First-principles data

WC run on HfVS4 (space group P-6m2) (remark: doubtful: it includes the strain energy of another functional's geometry) finished: formation energy from the elements = -1.28 eV per atom
GGA-PBEsol run on Cu2InGaS4 (space group I-4) finished: theoretical density = 4.640 g/cc, mean nearest-neighbour (NN) spacing = 2.309 Å, lattice parameter a = 5.394 Å, lattice constant c = 10.82 Å, ⟨d_NN⟩ (S site, 4-fold coordination) = 2.341 Å
WC run on ordered Pd2Ge0.75Si0.25 (space group Pmm2), under 4 GPa finished: D(E) averaged from about 0.4 eV below to about 0.4 eV above E_F = 0.453 states/eV per atom
MACE-MPA-0 (machine-learned potential) run on LiTlSnAs2 (space group P-4m2) (remark: without LO-TO splitting) finished: ω_max(Γ) = 267 cm⁻¹
GGA-PBEsol run on B2 ScRu, under 16 GPa finished: lattice parameter a = 3.080 Å, theoretical density = 8.300 g/cc, mean nearest-neighbour (NN) spacing = 2.667 Å, shortest Ru–neighbor distance in the first coordination shell = 2.667 Å, longest Ru–neighbour distance in the first coordination sphere = 2.667 Å, volume strain ε_V = -8.200 % [experimental value: ScRu (B2, Pm-3m) at ambient pressure: density 7.4 g/cm³; ScRu (Pm-3m) at ambient pressure: a = 3.203 Å (diffraction)]
LDA run on GeBi4Te7 (space group P-3m1), under 4 GPa finished: calculated direct band gap = 0.339 eV [experimental value: GeBi4Te7 (P-3m1) at ambient pressure: band gap 0.21 eV (electrical resistivity)]
GGA-PBEsol run on ThPb3 (space group Pm-3m) finished: formation energy from the elements = -0.28 eV per atom
SevenNet-l3i5 (machine-learned potential) run on ordered Ge0.8Si0.2 (space group Imma), -3% equibiaxial strain in (010), other strain components zero finished: strain energy per atom = 23.10 meV atom⁻¹, avg. in-plane stress (+ = tension) = -5.795 GPa
LDA run on La2AgCuSi2 (space group P-6m2) finished: D(E) averaged from about 0.2 eV below to about 0.2 eV above E_F = 0.644 states/eV per atom
GGA-PBE run on In2GaAs2Sb (space group P-3m1), -2.4% equibiaxial strain in (0001), other strain components zero (remark: without LO-TO splitting) finished: ω_max(Γ) = 141 cm⁻¹
GGA-PBEsol run on HfTi2SiO8 (space group Pmmm), under 5 GPa finished: hole effective mass m_h* harmonically averaged over directions = 2.202 m₀
LDA run on Al2PAs (space group R3m) finished: m_e* = 0.32 m₀
GGA-PBEsol run on MnNbSi2 (space group P21), +1.6% uniaxial strain along [010] finished: D(E) averaged from about 0.2 eV below to about 0.2 eV above E_F = 0.689 states/eV per atom, spin polarization near the Fermi level = 1.25 %, maximum site-projected spin moment = 1.079 Bohr magnetons, strain energy per atom = 3.045 meV atom⁻¹, longitudinal stress in uniaxial tension (+) or compression (−) = 4.360 GPa
GGA-PBEsol run on tungsten tetraboride (space group Immm), -0.75% (001) biaxial strain (remark: without LO-TO splitting) finished: ω_max(Γ) = 871 cm⁻¹
MACE-MPA-0 (machine-learned potential) run on manganese metal (space group Im-3m) (remark: not the ground state) finished: polycrystalline shear modulus in the Voigt-Reuss-Hill approximation = 77.23 GPa, Hill Young's modulus E_H = 189.3 GPa, C11 = 161.3 GPa, C12 = 91.63 GPa, C44 = 130.5 GPa [experimental value: Mn (I-43m): Young's modulus 201 GPa (293 K); Mn (complex cubic, I-43m): shear modulus 82.6 GPa (polycrystal)]
GFN1-xTB (tight binding) run on ordered Sn0.25Ge0.75 (space group P3m1) finished: average volume per atom = 26.1 A^3/atom
PBE0@PBE run on GaAlO3 (space group Cm), -0.75% biaxial strain in the (100) plane finished: calculated direct band gap = 5.904 eV [experimental value: GaAlO3 (alloy, R-3c): band gap 6.45 eV (film, XPS energy-loss onset)]
rVV10 run on Ge2Au2Te5 (space group P3m1) finished: D(E) averaged from about 0.4 eV below to about 0.4 eV above E_F = 0.547 states/eV per atom, E_rel (reference: P-3m1 ordering, 29% unlike pairs) = 13.33 meV atom⁻¹
GGA-PBEsol run on Mg2ZnO3 (space group I4/mmm), +1.6% equibiaxial strain in (001), other strain components zero finished: calculated direct band gap = 3.079 eV
r²SCAN run on tantalum phosphide (space group P-6m2), -0.75% (11-20) biaxial strain finished: (11-20) out-of-plane strain = 0.642 %
SCAN run on ordered AlSe0.5S0.5 (space group R3m) finished: hole effective mass m_h* harmonically averaged over directions = 0.531 m₀
GGA-PBE run on CoO (space group I-4m2), +2.4% shear strain between [110] and [001] finished: mean nearest-neighbour (NN) spacing = 1.946 Å, shortest Co–neighbor distance in the first coordination shell = 1.946 Å, longest Co–neighbour distance in the first coordination sphere = 1.954 Å
GGA-PBE run on Al4C2Ge (space group R3m) finished: average volume per atom = 14.6 A^3/atom
RPBE run on WSSe, sheet (remark: doubtful) finished: work function φ = 4.77 eV
Stillinger-Weber (force field) run on Zn6SSe4Te (space group P3m1) finished: incompressibility = 80 GPa
Stillinger-Weber (force field) run on MoSeTe, 2D sheet, under an in-plane biaxial strain of +3% finished: strain energy per atom = 20.96 meV atom⁻¹, avg. in-plane σ_2D (tension > 0) = 3.071 N/m
GGA-PBEsol run on ZnIn2Te4 (space group I-4), at 3 GPa finished: average volume per atom = 30.2 A^3/atom
r²SCAN run on wolframite-type manganese molybdate finished: total magnetic moment per atom = 0.00 μ_B/atom
HSE run on GeSi2O6 (space group C2) finished: calculated band gap = 6.50 eV
PBE+D3(BJ) run on cubic rubidium zinc fluoride finished: total (electronic + ionic) dielectric constant = 8.3
PBE+rVV10L run on SbVSe4, sheet (remark: not the ground state) finished: D(E) averaged from about 0.2 eV below to about 0.2 eV above E_F = 0.651 states/eV per atom, spin polarization near the Fermi level = 34.55 %, maximum site-projected spin moment = 1.145 Bohr magnetons
GGA-PBE run on AsNbSe4, 2D sheet, in the AsNbS4 lattice (remark: doubtful) finished: work function φ = 5.22 eV